Calculated properties

Q: What does GGA-PBEsol give for Zr$_2$HfMg (No. 25)?
A: The cell parameter a is 3.062 Å, the unit-cell edge length b is 5.179 Å, the c-axis lattice parameter is 5.515 Å, the density is 7.315 g cm⁻³, the average nearest-neighbor distance is 3.062 Å and the shortest bond length from Zr to its first coordination sphere is 3.062 Å.

Q: What does MACE-MPA-0+D3(BJ) (machine-learned potential) give for Sc$_4$ZnMgO$_8$ (No. 216)?
A: The V/N is 12.0 Å³/atom.

Task: estimate the GGA-PBEsol result for CaF2-type NiSi$_2$ (+2% equibiaxial strain in (110)).
Answer: density 4.769 g cm⁻³, average nearest-neighbor distance 2.338 Å, shortest bond length from Ni to its first coordination sphere 2.338 Å, maximum first-shell bond length around nickel 2.365 Å and strain perpendicular to the (110) plane -1.764 %
When unstrained NiSi2 (C1 (CaF2 type), Fm-3m) is measured, the density is 4.84 g/cm³.

Task: estimate the MACE-MPA-0 (machine-learned potential) result for TlKI$_2$ (No. 164).
Answer: bulk modulus B$_0$ 11 GPa

Q: What does r²SCAN give for BCT-ZnO (+2% equibiaxial strain in (001))?
A: The average electron effective mass is 0.20 m₀.
As measured, unstrained ZnO (phase not stated) has an electron mass of 0.27 m_e (4 K).

Task: estimate the GGA-PBE result for PbBF$_4$I (No. 216).
Answer: average electron effective mass 1.24 m₀

Task: estimate the MACE-MPA-0 (machine-learned potential) result for Fe$_4$MnNb (No. 187).
Answer: heat of formation -0.05 eV atom⁻¹

Q: What does PET-OMAD-S (machine-learned potential) give for NbHfSi$_4$ (No. 38)?
A: The lowest ω$_{opt}$(Γ) (< 0 if imaginary) is 121.1 1/cm.

Task: estimate the GGA-PBEsol result for K6CSe (P-6m2).
Answer: cell parameter a 5.676 Å, c-axis lattice parameter 9.890 Å, density 1.959 g cm⁻³ and average nearest-neighbor distance 3.139 Å

Task: estimate the GGA-PBEsol result for InCu$_2$Co (No. 10) (same cell size and shape as CoCu$_2$Al).
Answer: total magnetic moment per atom 0.00 μB per atom

Task: estimate the GGA-PBEsol result for PdPtNi2Si4 (Pm) (+3% uniaxial strain along [010]).
Answer: DOS within ~0.2 eV of E$_F$ 0.243 states/eV per atom, strain energy 3.854 meV/atom and uniaxial stress (+ tensile, − compressive) 3.189 GPa

Task: estimate the SevenNet-0+D3(BJ) (machine-learned potential) result for orthorhombic Ca$_2$Si (-2% [010] uniaxial strain) (remark: without LO-TO splitting).
Answer: highest Γ-point phonon frequency 261 1/cm

Task: estimate the r2SCAN+rVV10 result for Si$_3$CSn$_2$ (No. 156).
Answer: DOS within ~0.2 eV of E$_F$ 0.284 states/eV per atom

Task: estimate the PET-OMat-S (machine-learned potential) result for zinc-blende SnC (No. 216).
Answer: bulk modulus B$_0$ 119 GPa

Task: estimate the GGA-PBE result for hcp Ir (P63/mmc) (+3% biaxial strain in the (11-20) plane).
Answer: theoretical band-gap energy 0.00 eV
In the lab, unstrained Ir (phase not stated) shows a band gap of 0 eV (metallic, no gap).

Task: estimate the GGA-PBE result for SrZnSn2O6 (R3) (on the lattice of ZnCdSn2O6).
Answer: average electron effective mass 0.23 m₀

Task: estimate the GGA-PBE result for gamma′-Ni3Al (Pm-3m) (+0.8% uniaxial strain along [001]).
Answer: total magnetic moment per atom 0.17 μB per atom
Measurements on unstrained Ni3Al (Pm-3m) find a saturation moment per atom of 0.0563 μB (magnetization measurement).

Task: estimate the rVV10 result for NiGe2 (Cmce) (-1% biaxial strain in the (001) plane).
Answer: DOS within ~0.4 eV of E$_F$ 0.365 states/eV per atom

Task: estimate the AM05 result for Y$_2$GaInN$_4$ (No. 111) (-1.5% equibiaxial strain in (100)).
Answer: theoretical band-gap energy 0.45 eV

Q: What does PET-OMat-S (machine-learned potential) give for SnSi$_5$C$_6$ (No. 156) (+1.5% equibiaxial strain in (0001))?
A: The strain energy is 7.253 meV/atom and the half-trace of the in-plane stress tensor (compression negative) is 6.606 GPa.

Task: estimate the GFN1-xTB (tight binding) result for B$_4$As$_3$Sb (No. 8) (-3% equibiaxial strain in (001)).
Answer: V/N 13.2 Å³/atom

Q: What does GGA-PBEsol give for CdY (No. 221)?
A: The DOS within ~0.2 eV of E$_F$ is 1.150 states/eV per atom and the mean magnitude of the group velocity on the Fermi surface is 3.034 10⁵ m/s.

Task: estimate the r2SCAN+D3(BJ) result for MoNbS$_4$ (No. 164).
Answer: V/N 18.6 Å³/atom

Q: What does HSE06@PBE give for K2TaNbO6 (P4mm)?
A: The theoretical band-gap energy is 3.47 eV.
Measurements on KTa0.5Nb0.5O3 (alloy) find a band gap of 3.6 eV.

Q: What does GGA-PBE give for YbZnS2 (R-3m)?
A: The average electron effective mass is 0.32 m₀.

Task: estimate the PET-OMat-S (machine-learned potential) result for In$_4$PAs$_2$Sb (No. 8) (remark: without LO-TO splitting).
Answer: highest Γ-point phonon frequency 283 1/cm

Q: What does SevenNet-0 (machine-learned potential) give for Hf$_2$PbCaO$_6$ (No. 123)?
A: The G$_{Hill}$ is 82.45 GPa, the Hill Young's modulus E$_H$ is 212.4 GPa, the c$_{11}$ is 331.5 GPa, the c$_{12}$ is 85.62 GPa, the c$_{13}$ is 85.19 GPa and the c$_{33}$ is 327.4 GPa.

Q: What does DFT-LDA give for CdCoH$_3$ (No. 63) (pressure: 4 GPa)?
A: The V/N is 7.9 Å³/atom.

Q: What does MACE-MPA-0 (machine-learned potential) give for an isolated sheet of MoTeSe?
A: The heat of formation is -0.49 eV atom⁻¹.

Task: estimate the PET-MAD-S 1.6 (machine-learned potential) result for wurtzite MgTe (P63mc) (-1.5% biaxial strain in the (10-10) plane).
Answer: V/N 33.3 Å³/atom
In experiments on unstrained MgTe (P63mc), the volume is 32.42 Å³/atom (diffraction).

Q: What does PET-OMAD-S+D3(BJ) (machine-learned potential) give for Zn$_2$Cd$_4$S$_3$Se$_3$ (No. 156)?
A: The c$_{44}$ is 15.73 GPa, the Voigt-Reuss-Hill Poisson ratio ν$_{VRH}$ is 0.367, the speed of sound (longitudinal, polycrystalline) is 4.049 km/s, the v$_t$ (polycrystal) is 1.855 km/s and the Debye temperature (elastic) is 216.7 K.

Task: estimate the rev-vdW-DF2 result for MoTeO$_6$ (No. 31).
Answer: maximum first-shell bond length around tellurium 2.001 Å